[r2SCAN+D4] hexagonal cesium chloride [P63/mmc]: calculated band gap = 5.44 eV; vs observed: CsCl (Pm-3m): band gap 8.3 eV
[HSE03] K2NaGaI4 [P2/m]: calculated band gap = 3.65 eV
[LDA] tetragonal In2SnF4 [I4/mmm], using the In2PbF4 cell parameters (remark: doubtful: a control may not isolate what it is meant to, or may not be quite as described): calculated band gap = 1.40 eV
[LDA] tetragonal SnSi2Ge3 [I-4m2], uniaxial strain ε = -2% along [001]: calculated band gap = 0.15 eV
[GW (G0W0 from r2SCAN)] trigonal CsScHgBr6 [P312], at a pressure of 1 GPa: calculated band gap = 4.15 eV
[HSE06] orthorhombic dicalcium cuprate [Immm], uniaxial strain ε = -3% along [100]: calculated band gap = 0.00 eV; vs observed: unstrained Ca2CuO3 (Immm): band gap 1.7 eV (electron spectroscopy)
[HSE06] monoclinic In2AlGaTe4 [C2]: calculated band gap = 0.00 eV
[PBEsol0] rhombohedral LaScIn2O6 [R-3], uniaxial strain ε = +1.6% along [11-20]: calculated band gap = 4.97 eV
[r²SCAN] TiO2-II [Pbcn]: calculated band gap = 3.05 eV; vs observed: TiO2 (Pbcn): optical gap 3.18 eV (nanostructure, roughly, taken as an indirect gap, at an unstated temperature, by EELS and diffuse reflectance, on a nanocrystalline powder)
[PBEsol] orthorhombic Cd3PbTe4 [Pmm2], using the Cd3HgTe4 cell parameters: calculated band gap = 0.92 eV
[GLLB-SC] orthorhombic nitrogen [Cmcm], uniaxial strain ε = +1.5% along [010]: calculated band gap = 11.45 eV; vs observed: N2 (Pa-3): optical gap 8.5 eV (film, 6 K, VUV absorption)
[HSE06] rhombohedral In4Al3Sb7 [R3m]: calculated band gap = 0.92 eV
[HSE06] rock-salt SrO [Fm-3m], +0.8% biaxial strain in the (001) plane: calculated band gap = 4.72 eV; vs observed: unstrained SrO (Fm-3m): band gap 6.0 eV
[HSE06] ZnCd4Se5 [R3m]: calculated band gap = 1.56 eV
[HSE06] orthorhombic V3C2N [Immm]: calculated band gap = 0.00 eV
[LDA] monoclinic HfTiZr2S6Se2 [Cm]: calculated band gap = 0.33 eV
[HISS] orthorhombic InAl3N3P [Amm2], using the GaAl3N3P cell parameters: calculated band gap = 0.00 eV
[PBEsol] zinc oxide, -2.25% equibiaxial strain in (10-10): calculated band gap = 0.70 eV; vs observed: unstrained ZnO (P63mc): band gap 3.2 eV (300 K)
[WC] orthorhombic K2Li2ZrTe4 [C222]: calculated band gap = 1.45 eV
[r2SCAN50] monoclinic In3GaP3As [Pm]: calculated band gap = 3.43 eV
[PBEsol] InAl4N2P3 [R3m], +3% biaxial strain in the (10-10) plane, other dimensions held: calculated band gap = 0.00 eV
[HSE06] orthorhombic Ta3W4Ti [Pmm2]: calculated band gap = 0.00 eV
[HSE06] rhombohedral Sr2ScNbO6 [R-3]: calculated band gap = 4.63 eV
[HSE06] SrCu2O2 [I41/amd], -0.8% uniaxial strain along [110]: calculated band gap = 3.14 eV; vs observed: unstrained SrCu2O2 (tetragonal, I41/amd): optical gap 3.3 eV (direct, approximate)